CsVBr3 in P63/mmc, +1.5% (10-10) biaxial strain
functional: GGA-PBEsol
remark: not the ground state
largest local spin magnetic moment μ_spin: 2.479 Bohr magnetons
strain energy: 1.518 meV per atom
mean in-plane stress (negative in compression): 0.508 GPa
lab value: unstrained CsVBr3 (P63/mmc): ordered moment = 1.87 μB (for V, neutron diffraction)

Ti3CoAl2C in Fd-3m
functional: GGA-PBE
largest local spin magnetic moment μ_spin: 0.000 Bohr magnetons

SbTiO3 in R3m
functional: r²SCAN
largest local spin magnetic moment μ_spin: 0.849 Bohr magnetons

cubic Mo4GaSe8
functional: GGA-PBE
largest local spin magnetic moment μ_spin: 0.210 Bohr magnetons

Bi2Mn2O3Se2 in I4/mmm, +1% strain applied along the [100] axis
functional: HSE
remark: not the ground state
largest local spin magnetic moment μ_spin: 3.998 Bohr magnetons

CrN in I4/mmm, +1.2% shear strain between [100] and [001]
functional: GGA-PBEsol
largest local spin magnetic moment μ_spin: 1.870 Bohr magnetons
strain energy: 0.334 meV per atom
τ: 1.038 GPa
lab value: unstrained CrN (phase not stated): ordered moment = 2.36 μB (for Cr, 4.2 K, low-temperature distorted phase, neutron diffraction)

VCuI2H in P2/m
functional: LDA
remark: doubtful: differences from other cells or methods may come from unequal k-meshes, smearings or other settings
largest local spin magnetic moment μ_spin: 1.728 Bohr magnetons

SrCa3Cr4O12 in Pm
functional: PBE+U
largest local spin magnetic moment μ_spin: 2.060 Bohr magnetons

Ba3TiV2O9 in P-3m1
functional: r²SCAN
largest local spin magnetic moment μ_spin: 2.010 Bohr magnetons

Mn2BO3F in Pnma
functional: r²SCAN
largest local spin magnetic moment μ_spin: 4.590 Bohr magnetons

Li3Cd2VO6 in C2/m
functional: r²SCAN
largest local spin magnetic moment μ_spin: 0.000 Bohr magnetons

NaFeO2 in C2/m
functional: r²SCAN
largest local spin magnetic moment μ_spin: 3.907 Bohr magnetons
lab value: NaFeO2 (β, Pna21): ordered moment = 4.2 μB (for Fe, 290 K)

MgVPCl in P4/mmm, -0.75% (001) biaxial strain
functional: GGA-PBE
remark: doubtful: differences from other cells or methods may come from unequal k-meshes, smearings or other settings
largest local spin magnetic moment μ_spin: 2.385 Bohr magnetons

Sr2CrAsO6 in Fm-3m
functional: r²SCAN
largest local spin magnetic moment μ_spin: 2.780 Bohr magnetons

HfTiV2O8 in Pm, +0.8% (010) biaxial strain
functional: GGA-PBEsol
largest local spin magnetic moment μ_spin: 0.909 Bohr magnetons

huntite-type LaFe3B4O12
functional: r²SCAN
remark: not the ground state
largest local spin magnetic moment μ_spin: 4.191 Bohr magnetons

GdMn2GeC in Cmcm
functional: PBE+U
largest local spin magnetic moment μ_spin: 6.910 Bohr magnetons

CuMnO2 in P-1, at 1.5 gigapascals
functional: r2SCANh
largest local spin magnetic moment μ_spin: 3.751 Bohr magnetons
lab value: CuMnO2 (triclinic, magnetically ordered, P-1) at ambient pressure: ordered moment = 3.05 μB (powder, for Mn, earlier neutron diffraction)

VS2, sheet, +2% biaxial strain in its plane
functional: HSE
largest local spin magnetic moment μ_spin: 1.085 Bohr magnetons

CaFeSi2O6 in C2/c
functional: WC
largest local spin magnetic moment μ_spin: 3.396 Bohr magnetons

bracewellite (HCrO2)
functional: LDA
largest local spin magnetic moment μ_spin: 3.070 Bohr magnetons

Mn2Ag5O6 in P-31m
functional: r²SCAN
largest local spin magnetic moment μ_spin: 3.570 Bohr magnetons

SrMn4O7 in C2/c
functional: r²SCAN
largest local spin magnetic moment μ_spin: 3.890 Bohr magnetons

α-TeVO4 in P21/c
functional: GGA-PBE
largest local spin magnetic moment μ_spin: 0.996 Bohr magnetons

Mn4ZnAlO8 in F-43m
functional: PBE+U
largest local spin magnetic moment μ_spin: 4.230 Bohr magnetons

Gd2Pd2Cd in P4/mbm
functional: PBE+U
largest local spin magnetic moment μ_spin: 6.980 Bohr magnetons

ScVNbO6 in P-1
functional: r²SCAN
largest local spin magnetic moment μ_spin: 1.000 Bohr magnetons

alpha-MnTe in P63/mmc
functional: revTPSS
largest local spin magnetic moment μ_spin: 4.115 Bohr magnetons
lab value: ordered moment = 5 μB (NiAs type, for Mn)

cubic CaVO3
functional: r²SCAN
remark: doubtful
largest local spin magnetic moment μ_spin: 0.986 Bohr magnetons

MnFeB8 in P2/m, +0.75% shear deformation between [100] and [010]
functional: GGA-PBE
largest local spin magnetic moment μ_spin: 0.504 Bohr magnetons
strain energy: 0.265 meV per atom
τ: 1.572 GPa

LiLa2RuO6 in P21/c, +1.5% biaxial strain in the (100) plane, other dimensions held
functional: GGA-PBE
remark: not the ground state
largest local spin magnetic moment μ_spin: 1.918 Bohr magnetons
strain energy: 3.393 meV per atom
mean in-plane stress (negative in compression): 3.202 GPa
lab value: unstrained LiLa2RuO6 (P21/c): ordered moment = 2.2 μB (powder, for Ru, neutron diffraction)

EuTl2 in P63/mmc
functional: GGA-PBEsol
largest local spin magnetic moment μ_spin: 6.617 Bohr magnetons